At the r²SCAN level, AlBiTe2 (C2/c) shows a ρ of 6.490 g/cc, a ⟨d_NN⟩ of 2.826 Å, a lattice parameter a of 18.68 Å, a b lattice parameter of 3.925 Å, a c of 6.918 Å and a cell angle beta (conventional cell) of 97.74 °. According to r2SCAN+D3(BJ), vanadium pentafluoride (Cc) (0.5 GPa) has a ρ of 3.021 g/cc, a ⟨d_NN⟩ of 1.720 Å and a maximum first-shell F–neighbour separation r_max of 1.734 Å. According to r²SCAN, Nb3Mo (P4/mmm) has a ρ of 8.991 g/cc, a ⟨d_NN⟩ of 2.822 Å, a lattice parameter a of 4.608 Å, a c of 3.258 Å and a mean first-shell distance ⟨R⟩ for the Nb site of 2.975 Å. At the r²SCAN level, aluminum arsenate (Cmcm) shows a ρ of 4.390 g/cc, a ⟨d_NN⟩ of 1.706 Å, a lattice parameter a of 5.304 Å, a b lattice parameter of 7.874 Å, a c of 6.010 Å and a ⟨d_NN⟩ (As site, 4-fold coordination) of 1.690 Å. Measurements on AlAsO4 (trigonal, P3121) find a density of 3.25 g/cm³ (298 K). According to r²SCAN, ordered Zn0.5Cd0.5As2 (P2/m) has a ρ of 6.431 g/cc, a ⟨d_NN⟩ of 2.656 Å, a mean interatomic distance between cadmium and its 6 nearest neighbouring atoms of 2.868 Å and a mean interatomic distance between zinc and its 6 nearest neighbouring atoms of 2.772 Å. At the r²SCAN level, ordered Cs0.5Rb0.5Br (R-3m) shows a ρ of 3.480 g/cc, a ⟨d_NN⟩ of 3.525 Å, a lattice parameter a of 5.024 Å, a c of 24.77 Å and a ⟨d_NN⟩ (Rb site, 6-fold coordination) of 3.489 Å. At the PBEsol level, ErPdBi (F-43m) shows a ρ of 10.94 g/cc, a ⟨d_NN⟩ of 2.876 Å, a lattice parameter a of 6.642 Å and a ⟨d_NN⟩ (Er site, 4-fold coordination) of 2.876 Å. In experiments on it, a = 6.595 Å (300 K, powder X-ray diffraction). According to r²SCAN, HfSnO4 (Pmn2_1) has a ρ of 9.814 g/cc, a ⟨d_NN⟩ of 2.098 Å, a lattice parameter a of 3.355 Å, a b lattice parameter of 5.531 Å, a c of 6.586 Å and a ⟨d_NN⟩ (Sn site, 9-fold coordination) of 2.349 Å. According to HSE06, BaCaBiH (P-6m2) has a ρ of 5.443 g/cc, a ⟨d_NN⟩ of 2.751 Å, a lattice parameter a of 5.262 Å, a c of 4.928 Å and a mean first-shell distance ⟨R⟩ for the Ca site of 2.464 Å. According to r²SCAN, Nb2CSi (Pmm2) has a ρ of 6.435 g/cc, a ⟨d_NN⟩ of 2.365 Å, a lattice parameter a of 2.895 Å, a b lattice parameter of 3.057 Å, a c of 6.588 Å and a mean first-shell distance ⟨R⟩ for the Nb site of 2.242 Å. At the r²SCAN level, Ca3Cd2Sb4 (C2/m) shows a ρ of 5.312 g/cc, a ⟨d_NN⟩ of 2.996 Å, a lattice parameter a of 16.63 Å, a b lattice parameter of 4.619 Å, a c of 7.365 Å and a cell angle beta (conventional cell) of 113.2 °. At the r²SCAN level, L12 NbRu3 (uniaxial [001] strain of +2%) shows a ρ of 11.27 g/cc, a ⟨d_NN⟩ of 2.718 Å, a minimum distance from Ru to its nearest neighbors of 2.718 Å, a maximum first-shell Ru–neighbour separation r_max of 2.756 Å and an average transverse strain of -0.702 %.